Computed values

(112̄0) w-AlN surface, d_slab = 6.3 Å by LDA -> ionization potential (IP) 6.13 eV [lab value: AlN (P63mc): ionisation energy = 9.5 eV (air-exposed epitaxial film, unchanged after sputter and anneal, synchrotron ARUPS)]
NbScSe₆, nanosheet by PBE (remark: doubtful) -> electron work function 5.43 eV
Cd10Hg2SeSTe10 in P1 by PBEsol -> ρ_calc 6.100 g cm⁻³, nearest-neighbor distance averaged over all atoms 2.735 Å, unit-cell parameter a 8.708 Å, unit cell dimension b 9.083 Å, c 11.70 Å, Se–neighbour distance averaged over the 4 closest atoms 2.686 Å
AlLaO₃ in No. 74, neutral vacant Al site (VAl), relative to the pure elements, supercell of 40 atoms by MACE-MPA-0 (machine-learned potential) -> formation energy E_f 10.96 eV
(112̄0) ordered HgS₀.₅Te₀.₅ surface in No. 160, d_slab = 8.7 Å by PBE+D3 -> electron affinity (EA) 4.35 eV
3R-MoS₂, nanosheet, 1-layer by PBE+D3(BJ) -> electron affinity (EA) 4.10 eV [lab value: MoS2 (P63/mmc): electron affinity = 4 eV]
hexagonal MnNiGe in P63/mmc by AM05 -> electronic density of states near the Fermi level (within about 0.4 eV) 0.719 states/eV per atom, spin polarisation near the Fermi level -18.83 %, maximum spin magnetic moment on a single atom 2.744 Bohr magnetons
(112̄0) Hg₂CdSe₃ surface in No. 156, d_slab = 6.5 Å by HSE06 -> calculated band gap 1.72 eV
MoWS₂Se₂ in No. 156, neutral vacant Se site (VSe) (next to 3 W), 24-atom supercell by PBEsol -> calculated largest eigenvalue gap in the neighborhood of the Fermi level 0.357 eV, calculated HOMO-LUMO gap 0.357 eV [lab value: MoWS2Se2 (alloy, P63/mmc): optical gap = 1.74 eV (nanostructure, UV-Vis absorbance)]
(110) rocksalt MgSe surface, d_slab = 7.8 Å by vdW-DF -> γ_surf 0.71 J/m²
In₂Al₂Sb₃N in No. 35 by rev-vdW-DF2 -> formation energy per atom -0.07 eV/atom
InZnScO₄ in No. 160 by MACE-MPA-0 (machine-learned potential) -> C44 48.34 GPa